Simulation summary

At the PET-OMat-S (machine-learned potential) level, ZnSiAs2 (space group R3m, no. 160) (at 1.5 GPa) shows an average volume per atom of 22.1 Å^3/atom.
At the LAK level, ordered Ge0.25Si0.75 (space group P3m1, no. 156) (biaxial ε_∥ = +1.2%, (0001) plane) shows an average volume per atom of 21.7 Å^3/atom.
According to DFT (PBEsol), BaZnGa (space group P-6m2) has an average volume per atom of 27.4 Å^3/atom.
At the DFT (PBEsol) level, ordered Cd0.75Hg0.25Se (space group Cm, no. 8) shows an average volume per atom of 28.3 Å^3/atom.
According to rMS-RPBEl, In4NSbAs2 (space group Pm, no. 6) has an average volume per atom of 26.7 Å^3/atom.
According to DFT (r2SCAN), SnGe7C2 (space group I-4m2) has an average volume per atom of 19.1 Å^3/atom.
According to SevenNet-l3i5 (machine-learned potential), Rh2O3(II)-type Ga2O3 has an average volume per atom of 9.8 Å^3/atom. In the lab, Ga2O3 (C2/m) shows a volume of 10.44 Å³/atom (273 K, diffraction).
At the DFT (r2SCAN) level, Sr2AuP (space group R-3m, no. 166) shows an average volume per atom of 31.5 Å^3/atom.
According to GFN1-xTB (tight binding), TiSi4C5 (space group P3m1, no. 156) has an average volume per atom of 11.3 Å^3/atom.
According to optB88-vdW, Hf2ZrTe3S2Se (space group Cm, no. 8) has an average volume per atom of 28.3 Å^3/atom.
According to PET-MAD-S 1.6 (machine-learned potential), Rh2PdAl (space group I4/mmm, no. 139) has an average volume per atom of 14.0 Å^3/atom.
At the BEEF-vdW level, NbVMo2 (space group Imm2, no. 44) shows an average volume per atom of 15.8 Å^3/atom.